We ran MACE-MPA-0 (machine-learned potential) on B2 iron monosilicide and found that its volume is 10 Å³ per atom.

When HgGeO3 (R-3c) is calculated with DFT (r2SCAN), the volume is 11 Å³ per atom.

When Mg2 Pd3 Sn2 (R3m, rhombohedral) is calculated with PET-OMat-S (machine-learned potential), the volume is 19 Å³ per atom.

We ran rVV10 on 4H-silver(I) iodide (P6₃mc, hexagonal) and found that its volume is 33 Å³ per atom. In the lab, AgI (P6mm) shows a volume of 34.45 Å³/atom (diffraction).

When Ag1 Nb1 Ni4 (F4̄3m, cubic) is calculated with DFT (PBEsol), the volume is 12 Å³ per atom.

When ordered Rb₀.₅Li₀.₅HBrCl (C2, monoclinic) is calculated with revM06, the volume is 25 Å³ per atom.

When As1 Mg1 Ni5 P1 (C2/c, monoclinic) is calculated with DFT (r2SCAN), the volume is 13 Å³ per atom.

We ran PET-OMat-S (machine-learned potential) on Fe2 Pt1 Re1 (C2/m, monoclinic) (remark: not the ground state) and found that its volume is 13 Å³ per atom.